Computed values

Crystal; Space group; Case; Theory; Remark; Result; experiment
WScN3; C2/m; -; hybrid DFT (HSE06); -; "volumetric mass density 7.008 g cm⁻³; mean NN distance 1.905 angstrom; lattice parameter a 13.12 angstrom; lattice parameter b 3.432 angstrom; lattice constant c 5.726 angstrom; β (conventional cell) 95.22 °"; -
MnPtO4; C2/m; -; r²SCAN+D3(BJ); -; "volumetric mass density 7.790 g cm⁻³; mean NN distance 1.935 angstrom; lattice parameter a 10.06 angstrom; lattice parameter b 2.989 angstrom; lattice constant c 5.189 angstrom; β (conventional cell) 120.8 °"; -
Ni4Pt3PdMn6; P1; -; DFT (r2SCAN); not the ground state; "volumetric mass density 10.81 g cm⁻³; mean NN distance 2.549 angstrom; lattice parameter a 4.759 angstrom; lattice parameter b 6.919 angstrom; lattice constant c 6.921 angstrom; Mn-site bond length averaged over the 12 nearest neighbours 2.727 angstrom"; -
Nb2ZrSeTe5; P3m1; -; r²SCAN+D3(BJ); -; "volumetric mass density 6.808 g cm⁻³; mean NN distance 2.788 angstrom; lattice parameter a 3.728 angstrom; lattice constant c 20.15 angstrom; Nb-site bond length averaged over the 6 nearest neighbours 2.765 angstrom"; -
yttrium monocarbide; P6_3/mmc; -; DFT (r2SCAN); -; "volumetric mass density 5.011 g cm⁻³; mean NN distance 2.563 angstrom; lattice parameter a 3.495 angstrom; lattice constant c 6.322 angstrom; d_min(Y–any atom) 2.563 angstrom"; -
Ti3AsO2; P-3m1; -; DFT (r2SCAN); -; "volumetric mass density 5.813 g cm⁻³; mean NN distance 2.224 angstrom; lattice parameter a 3.199 angstrom; lattice constant c 8.073 angstrom; As-site bond length averaged over the 6 nearest neighbours 2.594 angstrom"; -
Mo2RhS2Se4; P3m1; -; rVV10; -; "volumetric mass density 5.904 g cm⁻³; mean NN distance 2.514 angstrom; lattice parameter a 3.362 angstrom; lattice constant c 19.39 angstrom; Rh-site bond length averaged over the 6 nearest neighbours 2.425 angstrom"; -
L12 Ni3Pt; -; spins alternating (111) planes; DFT-PBEsol; -; "volumetric mass density 13.34 g cm⁻³; mean NN distance 2.537 angstrom"; -
Ge2Se3; Pnma; -; r²SCAN+rVV10; -; "volumetric mass density 5.368 g cm⁻³; mean NN distance 2.540 angstrom; lattice parameter a 9.093 angstrom; lattice parameter b 3.673 angstrom; lattice constant c 14.16 angstrom; Se-site bond length averaged over the 3 nearest neighbours 2.563 angstrom"; -
CIN; Pmmn; -; rVV10; -; "volumetric mass density 3.307 g cm⁻³; mean NN distance 1.457 angstrom; lattice parameter a 4.277 angstrom; lattice parameter b 6.082 angstrom; lattice constant c 5.905 angstrom; mean distance between the I site and its first-shell neighbors 2.036 angstrom"; -
YScSe3; P2_1/m; -; DFT-PBEsol; -; "volumetric mass density 4.798 g cm⁻³; mean NN distance 2.681 angstrom; lattice parameter a 6.604 angstrom; lattice parameter b 3.946 angstrom; lattice constant c 9.975 angstrom; β (conventional cell) 99.07 °"; -
Sn2PbCaTe4; Cmmm; -; hybrid DFT (HSE06); -; "volumetric mass density 6.258 g cm⁻³; mean NN distance 3.192 angstrom"; -
Pb2Zn5S5Se2; R3m; -; DFT (r2SCAN); -; "volumetric mass density 5.213 g cm⁻³; mean NN distance 2.433 angstrom; lattice parameter a 3.942 angstrom; lattice constant c 75.22 angstrom; Pb-site bond length averaged over the 4 nearest neighbours 2.850 angstrom"; -
Ruddlesden-Popper Ba2ZrO4; I4/mmm; -; DFT (r2SCAN); -; "volumetric mass density 6.018 g cm⁻³; mean NN distance 2.257 angstrom; lattice parameter a 4.196 angstrom; lattice constant c 13.47 angstrom; Zr-site bond length averaged over the 6 nearest neighbours 2.105 angstrom"; a = 4.205, c = 13.587 Å (diffraction)
Nb6PbO16; Amm2; -; hybrid DFT (HSE06); -; "volumetric mass density 5.725 g cm⁻³; mean NN distance 1.947 angstrom; lattice parameter a 3.837 angstrom; lattice parameter b 10.38 angstrom; lattice constant c 14.87 angstrom; Pb-site bond length averaged over the 9 nearest neighbours 2.679 angstrom"; -
InNi4; Imma; -; DFT (r2SCAN); -; "volumetric mass density 9.408 g cm⁻³; mean NN distance 2.437 angstrom; lattice parameter a 3.925 angstrom; lattice parameter b 5.172 angstrom; lattice constant c 12.16 angstrom; mean distance between the Ni site and its first-shell neighbors 2.584 angstrom"; -
Ni6TaAs; P4/mmm; -; DFT (r2SCAN); -; "volumetric mass density 10.82 g cm⁻³; mean NN distance 2.541 angstrom; lattice parameter a 3.599 angstrom; lattice constant c 7.204 angstrom; Ta-site bond length averaged over the 12 nearest neighbours 2.550 angstrom"; -
TiCoCl6; R-3; -; hybrid DFT (HSE06); -; "volumetric mass density 2.967 g cm⁻³; mean NN distance 2.358 angstrom; lattice parameter a 6.160 angstrom; lattice constant c 16.33 angstrom; Co-site bond length averaged over the 6 nearest neighbours 2.479 angstrom"; -
InLaCd2Si; I4mm; -; DFT (r2SCAN); -; "volumetric mass density 7.036 g cm⁻³; mean NN distance 2.809 angstrom; lattice parameter a 4.492 angstrom; Cd-site bond length averaged over the 8 nearest neighbours 2.991 angstrom"; -
Al5PtNi4; P4/mmm; -; DFT (r2SCAN); -; "volumetric mass density 7.650 g cm⁻³; mean NN distance 2.499 angstrom; lattice parameter a 2.900 angstrom; lattice constant c 14.58 angstrom; Pt-site bond length averaged over the 12 nearest neighbours 2.729 angstrom"; -
Ge3InO; Cmcm; -; DFT (r2SCAN); -; "volumetric mass density 6.176 g cm⁻³; mean NN distance 2.415 angstrom; lattice parameter a 2.864 angstrom; lattice parameter b 11.94 angstrom; lattice constant c 10.97 angstrom; Ge-site bond length averaged over the 2 nearest neighbours 2.362 angstrom"; -
TiTe3Se; Ama2; -; DFT (r2SCAN); -; "volumetric mass density 5.963 g cm⁻³; mean NN distance 2.779 angstrom; lattice parameter a 7.002 angstrom; lattice parameter b 9.215 angstrom; lattice constant c 8.798 angstrom; Ti-site bond length averaged over the 8 nearest neighbours 2.835 angstrom"; -
ZnSiSb2; Pna2_1; -; hybrid DFT (HSE06); -; "volumetric mass density 5.071 g cm⁻³; mean NN distance 2.591 angstrom; lattice parameter a 7.347 angstrom; lattice parameter b 8.555 angstrom; lattice constant c 7.023 angstrom; Sb-site bond length averaged over the 2 nearest neighbours 2.587 angstrom"; -
V4C2AsSe; P-6m2; -; DFT (r2SCAN); -; "volumetric mass density 6.618 g cm⁻³; mean NN distance 2.190 angstrom; lattice parameter a 3.143 angstrom; lattice constant c 11.20 angstrom; V-site bond length averaged over the 3 nearest neighbours 2.070 angstrom"; -
Hg4ZnMgS2Se4; Cm; -; hybrid DFT (HSE06); -; "volumetric mass density 6.633 g cm⁻³; mean NN distance 2.496 angstrom; lattice parameter a 7.291 angstrom; lattice parameter b 12.69 angstrom; lattice constant c 6.886 angstrom; β (conventional cell) 89.99 °"; -
CsCaI3; Cmcm; -; hybrid DFT (HSE06); -; "volumetric mass density 4.034 g cm⁻³; mean NN distance 3.299 angstrom; lattice parameter a 4.687 angstrom; lattice parameter b 16.17 angstrom; lattice constant c 12.03 angstrom; Ca-site bond length averaged over the 6 nearest neighbours 3.165 angstrom"; CsCaI3 (Pnma): density = 4.1 g/cm³ (single crystal)
Cu3CdO4; Pm-3n; -; DFT (r2SCAN); -; "volumetric mass density 7.138 g cm⁻³; mean NN distance 2.017 angstrom; lattice parameter a 5.548 angstrom; Cd-site bond length averaged over the 8 nearest neighbours 2.402 angstrom"; -
FeCoCd; P63/mmc; -; DFT (r2SCAN); -; "volumetric mass density 8.739 g cm⁻³; mean NN distance 2.552 angstrom; lattice parameter a 4.362 angstrom; lattice constant c 5.239 angstrom; Cd-site bond length averaged over the 11 nearest neighbours 2.712 angstrom"; -
SrZrO3; R3c; -; DFT-PBEsol; -; "volumetric mass density 5.465 g cm⁻³; mean NN distance 2.166 angstrom; lattice parameter a 5.815 angstrom; lattice constant c 14.12 angstrom; Zr-site bond length averaged over the 6 nearest neighbours 2.089 angstrom"; SrZrO3 (Pnma): density = 5.48 g/cm³
Sn3Fe3Cr2; Pmmm; -; DFT-PBEsol; -; "volumetric mass density 8.793 g cm⁻³; mean NN distance 2.660 angstrom; lattice parameter a 3.780 angstrom; lattice parameter b 3.917 angstrom; lattice constant c 8.005 angstrom; Cr-site bond length averaged over the 12 nearest neighbours 2.760 angstrom"; -
Ti2RuNi2Si5; I4mm; I4mm order with 69% unlike pairs; DFT (r2SCAN); -; "volumetric mass density 5.946 g cm⁻³; mean NN distance 2.456 angstrom; lattice parameter a 3.831 angstrom; lattice constant c 34.60 angstrom"; -
HfTaAl; P63/mmc; -; DFT (r2SCAN); -; "volumetric mass density 11.76 g cm⁻³; mean NN distance 2.759 angstrom; lattice parameter a 4.751 angstrom; lattice constant c 5.582 angstrom; Ta-site bond length averaged over the 14 nearest neighbours 3.036 angstrom"; -